When the (0001) surface plane of D019 yttrium trialuminide (P6_3/mmc, hexagonal) (film 6.8 angstroms in thickness) is calculated with DFT (r2SCAN), the density of states within about 0.2 eV of the Fermi energy is 0.409 states/eV per atom.

When VHfO4 (Cmmm, orthorhombic) is calculated with WC, the magnetic moment per atom is 0.17 μ_B/atom.

We ran DFT (r2SCAN) on a neutral platinum vacancy (VPt) (site 1 of 6) in Pt8Ge3Si5 (Pm, monoclinic) (32-site supercell) and found that its average outward breathing displacement of the defect's nearest neighbours is -0.092 Å and its greatest distance moved by any host atom is 0.283 Å.

When the (11-20) surface of wurtzite AlN (P63mc) (6.2 Å film) is calculated with HSE06@PBE, the theoretical VBM–CBM gap is 4.09 eV. When bulk AlN (adamantine, P63mc) is measured, the band gap is 6.2 eV (300 K).

When a neutral germanium vacancy (VGe) (site 4 of 4) in SnSi2Ge3 (Cm, monoclinic) (36-atom supercell, referenced to the pure elements) is calculated with DFT-LDA (remark: doubtful: it includes the strain energy of another functional's geometry), the E_f is 3.35 eV.

When the (001) surface of PdTe2 (Pa-3) (10.0 Å film) is calculated with DFT (PBE), the WF is 4.55 eV.

When the (100) surface plane of Ge5Si (Imm2, orthorhombic) (4.0-Å-thick slab passivated with hydrogen) is calculated with DFT (r2SCAN), the electron affinity (EA) is 2.97 eV.

We ran rev-vdW-DF2 on Ge2SSe (P2_1/m, monoclinic) and found that its electron effective mass m* is 0.26 m0.

When the (11-20) surface of Ga4AlAs5 (Cm) (6.0 Å film) is calculated with DFT (r2SCAN), the mean distance to the closest neighbouring atom is 2.439 Å, the film thickness measured between the outermost atomic centers is 4.478 Å and the minimum distance between any two atoms is 2.420 Å.

We ran DFT (PBEsol) on the (100) surface plane of tetragonal germanium dioxide (film 11.1 angstroms in thickness) and found that its surface energy is 1.11 J/m².

We ran PET-OMAD-S (machine-learned potential) on SnGeSe3S (Pm, monoclinic) (remark: doubtful: it includes the strain energy of another functional's geometry) and found that its ΔEf is -0.25 eV atom⁻¹.

When NiCoB2 (Pmn2_1, orthorhombic) is calculated with PET-OMat-S (machine-learned potential), the G_VRH is 121.8 GPa and the Young's modulus (Voigt–Reuss–Hill average) is 318.7 GPa.

We ran PET-OMat-S (machine-learned potential) on In substituting for Ta in TaMoS3Te (P3m1) (1 in 4) (remark: doubtful: it includes the strain energy of another functional's geometry) and found that its substitution energy E_sub is 3.66 eV.

When the (010) surface plane of ZrSiN2O (Cc, monoclinic) (film 5.7 angstroms in thickness) is calculated with MACE-MPA-0 (machine-learned potential), the surface energy is 1.37 J/m².

We ran DFT (PBEsol) on a zirconium-for-tantalum substitution (ZrTa) in Nb2TaHfC4 (P4/mmm, tetragonal) (site fraction 1/4) and found that its density of states within about 0.4 eV of the Fermi energy is 0.308 states/eV per atom.

We ran DFT (PBE) on a neutral vanadium vacancy (Vac_V) in wakefieldite (yttrium orthovanadate) (36-site supercell) and found that its M_tot per cell is 1 μ_B and its largest single-site spin moment (m_max) is 0.376 μ_B.

When ScHf2N3 (Immm, orthorhombic) is calculated with DFT (PBEsol), the mean bond length at the Sc site for 6-fold coordination is 2.247 Å.

We ran DFT (PBE) on a neutral aluminum antisite on the copper site (AlCu) in CuAl (R-3m, rhombohedral) (supercell of 32 atoms, under copper-rich conditions) and found that its E_f is 0.50 eV.

We ran MEAM (force field) on the (110) surface plane of NiCoMn2 (P4/mmm, tetragonal) (film 6.1 angstroms in thickness) and found that its surface energy is 1.49 J/m².

When titanium dioxide (TiO2) (P6_222, hexagonal) is calculated with SevenNet-l3i5+D3(BJ) (machine-learned potential), the ΔEf is -2.92 eV atom⁻¹. Experimentally, TiO2 (phase not stated) has a formation enthalpy of -218 kcal/mol (291 K, crystalline).

We ran DFT (PBE) on a neutral silicon antisite on the germanium site (SiGe) (site 3 of 5) in SiGe (Cm, monoclinic) (supercell of 30 atoms, under germanium-rich conditions) and found that its E_f is -0.05 eV.

We ran DFT (r2SCAN) on the (110) surface of Li2IrGa (F-43m) (10.5 Å film) (remark: doubtful: it includes the strain energy of another functional's geometry) and found that its surface energy is 1.15 J/m².

When LaCoAl4 (Pmma) is calculated with DFT (PBEsol), the a-axis length is 7.627 Å, the lattice constant b is 4.027 Å and the c lattice constant is 6.924 Å. As measured, it has a = 7.701, b = 4.082, c = 7.023 Å (diffraction, on the paper's own axes).

When O substituting for N (site 2 of 4) in Hf5ZrN6 (P2/m) (1 in 12) is calculated with RPBE (remark: doubtful: it includes the strain energy of another functional's geometry), the substitution energy E_sub is -0.67 eV.